Computed values

Within HSE06, La₇ScNb₂₄O₇₂ (Cm) is found to have a calculated Eg of 3.40 eV.
CaBi₆O₄(PO₄)₄ (P-1) was studied in HSE06, where its calculated Eg equals 4.96 eV.
Ca18Ga17AlSe18S27 (P3m1) was studied in vdW-DF-cx, where its calculated Eg equals 0.85 eV.
Measurements on OsAsS (P21/c) find an optical gap of 1.3 eV (298 K, approximate, diffuse reflectance). osarsite (OsAsS) (P21/c) was studied in QSGW, where its calculated Eg equals 1.83 eV.
LiScTeSe (P3m1) was studied in HSE06, where its calculated Eg equals 1.82 eV.
IrGa3 (P42/n) was studied in r2SCANh, where its calculated Eg equals 0.44 eV.
Within HSE06, NaCuTe₂ (P2₁/c) is found to have a calculated Eg of 0.69 eV.
Within r²SCAN, Cd15TcO8Te8 (C2) is found to have a calculated Eg of 0.00 eV.
Within HSE06, delafossite CuInO₂ (R-3m) is found to have a calculated Eg of 1.69 eV.
Within HSE06, LuAuO₂ (R-3m) is found to have a calculated Eg of 3.54 eV.
Within HSE06, PtGe64 (R-3m) is found to have a calculated Eg of 0.35 eV.
SrLaCl₅ (C2/c) was studied in HSE06, where its calculated Eg equals 5.59 eV.
Within DD-r2SCANH with spin-orbit coupling, Ba3Mo2O9 (R-3c) is found to have a calculated Eg of 5.36 eV.
CuHf2S4 (Fd-3m) was studied in r2SCAN+rVV10, where its calculated Eg equals 0.00 eV.
In experiments on MgAl2S4 (Pnma), the band gap is 4.14 eV (single crystal, 300 K, optical energy gap). MgAl2S4 (Pnma) was studied in HSE06, where its calculated Eg equals 4.05 eV.
melilite-type Ca₂ZnGe₂O₇ was studied in DD-r2SCANH with spin-orbit coupling, where its calculated Eg equals 6.61 eV.
Within r²SCAN, Dy₃Au₃As₄ (I-43d) (remark: 4f levels left out) is found to have a calculated Eg of 0.93 eV.
Within HSE06, MgFe2O6 (P-31m) is found to have a calculated Eg of 2.01 eV.
Ni8Zn (P-1) was studied in r2SCAN+rVV10, where its calculated Eg equals 0.00 eV.
Within r²SCAN, La₁₂Ni₂₃Rh₃₆Au (P-6m2) is found to have a calculated Eg of 0.00 eV.
Within r²SCAN, Ba₃Sc₂O₆ (I4/mmm) is found to have a calculated Eg of 2.40 eV.
Within r2SCAN+rVV10, Rh2CuSn2 (Pmma) is found to have a calculated Eg of 0.00 eV.
Within r2SCAN+rVV10, In₅Bi₂Te (I4/mcm) is found to have a calculated Eg of 0.00 eV.
Within r²SCAN, spinel Co₂TiO₄ (Fd-3m) is found to have a calculated Eg of 0.81 eV.